crystal	symmetry	system	functional	remark	result	measured
MoTa2HfC4	Pmm2, #25	-	MS2	-	N(E) within ~0.2 eV of EF 0.342 states/eV per atom	-
hexagonal InN	-	-	PBE	-	shear modulus (VRH average) 52.45 GPa; VRH-averaged elastic modulus E 137.4 GPa; c11 197.1 GPa; c12 91.82 GPa; c13 75.03 GPa; c33 205.4 GPa	C12 = 104 GPa (298 K); InN (P63mc): C11 = 225 GPa (film, grazing-incidence inelastic x-ray scattering), C13 = 108 GPa (film, grazing-incidence inelastic x-ray scattering), C33 = 265 GPa (film, grazing-incidence inelastic x-ray scattering)
RuPt	P4/mmm	-0.8% biaxial strain in the (001) plane	r²SCAN	-	volume per atom 14 Å³ per atom	-
Sc2SeTe2	-	two-dimensional crystal	RPBE	-	CBM depth below vacuum 4.8 eV	-
CdMnS2	C2/m	+3% biaxial strain in the (001) plane	PET-OMat-S (machine-learned potential)	-	volume per atom 20 Å³ per atom	-
CdHgZnSe3	Imm2	-	PBEsol	-	length of lattice vector a 4.193 angstrom; unit cell dimension b 4.199 angstrom; c lattice constant 18.00 angstrom; mass density 6.447 g/cm^3; mean NN distance 2.551 angstrom	-
MgZnNBr	R3m	at 0.5 GPa	r²SCAN+rVV10	-	electron effective mass 0.18 m_0	-
MoTiN2	P3m1, #156	-	PBE	-	N(E) within ~0.2 eV of EF 0.423 states/eV per atom; average vF 2.461 10⁵ m/s	-
Ta2LiKO6	R3, #146	under biaxial strain of -0.75% in the (0001) plane	PBEsol	-	static relative permittivity 65	-
Ru3MoTa2Si3	Amm2, #38	-	PBE	-	N(E) within ~0.2 eV of EF 0.676 states/eV per atom	-
Nb3Ta3C4	P3m1, #156	-	MACE-MPA-0 (machine-learned potential)	without LO-TO splitting	ω_max(Γ) 647 cm^-1	-
Sn3Si3C2	P3m1, #156	-	PET-OMAD-S (machine-learned potential)	-	volume per atom 21 Å³ per atom	-